At the PET-OMat-S (machine-learned potential) level, In₂AgCu in P6̄m2 shows a V/N of 19.8 Å^3/atom.

At the GGA-PBE level, CdZnSi in P6̄m2 (at 4 GPa) shows a V/N of 18.2 Å^3/atom.

At the GGA-PBEsol level, LiPd₂Sn in Fm3̄m shows a V/N of 15.3 Å^3/atom. When it is measured, the volume is 15.36 Å³/atom (diffraction).

According to GGA-PBE, In₄Ga₃AlN₈ in Pm (+2% biaxial strain in the (001) plane) has a V/N of 14.0 Å^3/atom.

At the PBE+U level, Na₂NiV₂O₇ in P1 shows a V/N of 15.3 Å^3/atom.

According to PET-OMAD-S (machine-learned potential), Ge in Pm3̄m (at 10 GPa) has a V/N of 17.0 Å^3/atom. In experiments on Ge (Fd-3m) at ambient pressure, the volume is 22.64 Å³/atom (298 K, diffraction).

According to MACE-MPA-0 (machine-learned potential), PbCdTe₂ in P4/mmm (at 1.5 GPa) has a V/N of 31.2 Å^3/atom.

At the GGA-PBEsol level, RuCo₂Ni in P4/mmm (remark: not the ground state) shows a V/N of 11.1 Å^3/atom.